According to r2SCAN, Sm3AuO6 (P-1) has an electronic dielectric constant of 4.75, a lattice contribution to the permittivity ε_latt of 12.2, a refraction index of 2.18, a n_max − n_min of 0.307, a reflectance R (hν < Eg) of 0.137 and an αe of 19.2 Å³ per formula unit.
According to r2SCAN, BaGe7P12 (R-3) has an electronic dielectric constant of 11.4, a lattice contribution to the permittivity ε_latt of 4.59, a refraction index of 3.37, a n_max − n_min of 0.257, a reflectance R (hν < Eg) of 0.294 and an αe of 80.9 Å³ per formula unit.
According to r2SCAN, BaNb2O4 (Pbcm) has an electronic dielectric constant of 8.41, a lattice contribution to the permittivity ε_latt of 5.06, a refraction index of 2.90, a n_max − n_min of 0.906, a reflectance R (hν < Eg) of 0.237 and an αe of 17.0 Å³ per formula unit.
At the HSE06 level, 24R-SiC (R3m) shows an electronic dielectric constant of 6.44, a refraction index of 2.54, a n_max − n_min of 0.026, a reflectance R (hν < Eg) of 0.189 and an αe of 3.18 Å³ per formula unit. Experimentally, SiC (24-layer polytype, R3m) has a size of the birefringence of 0.0369 (doped, at 584 nm, interference fringes in a prism). Experimentally, SiC (4H, P63mc) has a refractive index of 2.7. Experimentally, SiC (phase not stated) has an electronic permittivity of 6.7 (approximate).
According to r2SCAN, Sr3Mg2Cu2As4 (P-3m1) has an electronic dielectric constant of 9.79, a lattice contribution to the permittivity ε_latt of 6.20, a refraction index of 3.13, a n_max − n_min of 0.406, a reflectance R (hν < Eg) of 0.266 and an αe of 45.9 Å³ per formula unit.
According to HSE06, MgIn2Te2Se2 (C2) has an electronic dielectric constant of 6.57, a refraction index of 2.56, a n_max − n_min of 0.094, a reflectance R (hν < Eg) of 0.193 and an αe of 34.5 Å³ per formula unit.
At the HSE06 level, La2MnTiS6 (P21/c) shows an electronic dielectric constant of 8.46, a refraction index of 2.91, a n_max − n_min of 0.107, a reflectance R (hν < Eg) of 0.238 and an αe of 36.7 Å³ per formula unit.
According to HSE06, SrCa2AsN (P4/mmm) has an electronic dielectric constant of 7.61, a refraction index of 2.76, a n_max − n_min of 0.157, a reflectance R (hν < Eg) of 0.219 and an αe of 18.9 Å³ per formula unit.
According to HSE06, LaTeF (P-6m2) has an electronic dielectric constant of 6.64, a refraction index of 2.58, a n_max − n_min of 0.133, a reflectance R (hν < Eg) of 0.194 and an αe of 11.4 Å³ per formula unit.
At the HSE06 level, A-Gd2O3 shows an electronic dielectric constant of 4.13, a refraction index of 2.03, a n_max − n_min of 0.042, a reflectance R (hν < Eg) of 0.116 and an αe of 8.65 Å³ per formula unit. As measured, Gd2O3 (Ia-3) has an electronic permittivity of 4.4 (square of refractive index). As measured, Gd2O3 (cubic, Ia-3) has a refractive index of 1.96 (single crystal, at 589 nm, 298 K).
At the r²SCAN+U and HSE06 level, MgV4O10 (Amm2) shows an electronic dielectric constant of 3.61, a lattice contribution to the permittivity ε_latt of 7.08, a refraction index of 1.90, a n_max − n_min of 0.270, a reflectance R (hν < Eg) of 0.097 and an αe of 22.5 Å³ per formula unit.
According to r2SCAN, Cu2MgSiTeSe3 (Cm) has an electronic dielectric constant of 7.74, a lattice contribution to the permittivity ε_latt of 2.04, a refraction index of 2.78, a n_max − n_min of 0.164, a reflectance R (hν < Eg) of 0.222 and an αe of 30.8 Å³ per formula unit.
At the r²SCAN and r²SCAN+rVV10 level, SrAl2Te4 (P4/nbm) shows an electronic dielectric constant of 6.54, a lattice contribution to the permittivity ε_latt of 3.61, a refraction index of 2.56, a n_max − n_min of 0.265, a reflectance R (hν < Eg) of 0.192 and an αe of 35.7 Å³ per formula unit.
At the r²SCAN and PBEsol+U level, TlMnAs3S6 (P31c) shows an electronic dielectric constant of 7.17, a lattice contribution to the permittivity ε_latt of 7.23, a refraction index of 2.68, a n_max − n_min of 0.497, a reflectance R (hν < Eg) of 0.208 and an αe of 43.6 Å³ per formula unit.
According to r2SCAN, CuAu-ordered GaAlN2 (P-4m2) has an electronic dielectric constant of 4.80, a lattice contribution to the permittivity ε_latt of 4.06, a refraction index of 2.19, a n_max − n_min of 0.005, a reflectance R (hν < Eg) of 0.139 and an αe of 5.81 Å³ per formula unit. Experiment gives Al0.5Ga0.5N (alloy, P63mc) an electronic permittivity of 4.4 (film, in the basal plane, infrared ellipsometry).
According to HSE06, CuMg14ZnO16 (P4/mmm) has an electronic dielectric constant of 3.22, a refraction index of 1.79, a n_max − n_min of 0.034, a reflectance R (hν < Eg) of 0.081 and an αe of 30.3 Å³ per formula unit.